First-principles data

[GGA-PBE] HfZrN2 in P-6m2, +1% uniaxial strain along [1-100] (remark: doubtful): average v_F = 4.587 10⁵ m/s
[GGA-PBE] L12 TiPd3 in Pm-3m, on the lattice of TiZn3: average v_F = 2.412 10⁵ m/s
[GGA-PBE] hcp Tm in P63/mmc, -3% uniaxial strain along [11-20]: average v_F = 0.343 10⁵ m/s, spin polarization near the Fermi level = -91.55 %, largest local magnetic moment (spin contribution) = 1.212 Bohr magnetons; vs lab value: unstrained Tm (hexagonal, P63/mmc): ordered moment 7 μB (for Tm, neutron diffraction)
[GGA-PBE] bcc barium metal (remark: doubtful): average v_F = 3.445 10⁵ m/s
[GGA-PBEsol] NiSc in Pm-3m, +3% biaxial strain in the (001) plane: average v_F = 5.774 10⁵ m/s, energy relative to the unstrained structure = 13.68 meV/atom, direction-averaged in-plane stress σ_ip (positive for tension) = 4.832 GPa
[GGA-PBEsol] Zn2Bi in P6/mmm: average v_F = 12.46 10⁵ m/s
[GGA-PBEsol] Ag (elemental silver): average v_F = 14.17 10⁵ m/s, Voigt–Reuss–Hill shear modulus = 35.70 GPa, aggregate Young's modulus Y (VRH) = 97.41 GPa, VRH Poisson's ratio = 0.364, longitudinal sound velocity v_l (polycrystalline) = 3.937 km/s, transverse sound velocity v_t of the polycrystalline aggregate = 1.820 km/s; vs lab value: shear modulus 30.3 GPa (293 K, isotropic aggregate), Young's modulus 75 GPa (annealed), Poisson's ratio 0.37 (fcc), longitudinal speed of sound 3.7 km/s, transverse speed of sound 1.6 km/s (isotropic)
[PW91] Te in C2/m: average v_F = 5.341 10⁵ m/s
[rSCAN] S (sulphur) in Pm3̄m (remark: doubtful): average v_F = 15.51 10⁵ m/s
[r2SCAN+SOC] InAlC in F-43m (remark: doubtful): average v_F = 11.32 10⁵ m/s
[optB88-vdW] hexagonal close-packed lanthanum (remark: doubtful): average v_F = 3.017 10⁵ m/s
[GGA-PBE] intermetallic PdCuIn in P3m1, at the lattice parameters of AuCuIn (remark: doubtful): average v_F = 8.372 10⁵ m/s
[GGA-PBE] V₂SiGe in Pmmm (remark: doubtful): average v_F = 4.000 10⁵ m/s
[vdW-DF-cx] IrMnCoSi in F-43m: average v_F = 5.694 10⁵ m/s, largest local magnetic moment (spin contribution) = 3.240 Bohr magnetons
[LDA] D03-ordered triiron aluminide, under an applied pressure of 10 GPa: average v_F = 2.480 10⁵ m/s, largest local magnetic moment (spin contribution) = 2.319 Bohr magnetons; vs lab value: Fe3Al (D03, Fm-3m) at ambient pressure: ordered moment 1.46 μB (for Fe, Fe1 site)
[GGA-PBEsol] hafnium molybdenum nitride (HfMoN₂) in P3̄m1: average v_F = 3.939 10⁵ m/s
[LDA] GePb₃ in P4̄m2 (remark: doubtful): average v_F = 5.456 10⁵ m/s
[r²SCAN] intermetallic GdPd₃ in Pm3̄m, (110) biaxial strain, ε_∥ = +1.6%, ε_⊥ = 0: average v_F = 5.847 10⁵ m/s, largest local magnetic moment (spin contribution) = 6.821 Bohr magnetons
[GGA-PBEsol] δ-niobium mononitride: average v_F = 9.000 10⁵ m/s
[GGA-PBE] EuZnS2 in R-3m: average v_F = 1.370 10⁵ m/s, largest local magnetic moment (spin contribution) = 6.594 Bohr magnetons
[GGA-PBEsol] hexagonal close-packed palladium, under biaxial strain of -1% in the (101̄0) plane (remark: doubtful): average v_F = 2.475 10⁵ m/s
[GGA-PBEsol] L12 TaCo₃ in Pm3̄m: average v_F = 2.639 10⁵ m/s
[GGA-PBEsol] intermetallic NiFe in P6̄m2: average v_F = 3.447 10⁵ m/s, spin polarization near the Fermi level = -48.90 %, largest local magnetic moment (spin contribution) = 2.457 Bohr magnetons, Drude ħω_p (rms average over x, y and z) = 5.765 eV, Drude ħω_p (ab-plane component) = 6.003 eV, Drude ħω_p (c-axis component) = 5.259 eV; vs lab value: NiFe (alloy, Fm-3m): ordered moment 2.6 μB (for Fe, neutron diffuse scattering)
[LDA] intermetallic AuAg in Pm3̄m (remark: doubtful): average v_F = 11.80 10⁵ m/s